With r2SCAN+rVV10, we obtain for Be(NH2)Br [C2221] a magnetization M of 0.00 μB per atom.
Calculations on Ba2YCuS4 [C2/m] with DFT-HSE06 yield a calculated band gap Eg of 1.73 eV.
Calculations on rhombohedral MnNbS3 [R32] with r2SCAN+rVV10 yield a maximum altermagnetic spin splitting of 0.39 eV, an average altermagnetic (AM) splitting of opposite-spin bands of 0.063 eV and a stabilization energy of the best altermagnetic state over the best non-altermagnetic state of 5.4 meV per magnetic atom.
With PBE0, we obtain for Li2CO3 [Cmc21] a volume per atom of 9.5 A^3/atom. Experiment gives Li2CO3 (C2/c) a volume of 9.73 Å³/atom (diffraction).
With DFT-PBE, we obtain for orthorhombic TaW2B4 [Immm] a volume per atom of 9.9 A^3/atom.
Calculations on Rb2NbSCl5 [P4mm] with r2SCANh yield a calculated band gap Eg of 1.97 eV.
With DFT-r2SCAN, we obtain for orthorhombic CoOsO4 [Cmmm] a volume per atom of 9.6 A^3/atom.
With DFT-HSE06, we obtain for tetragonal MgSiF6 [I4/m] a volume per atom of 12.2 A^3/atom.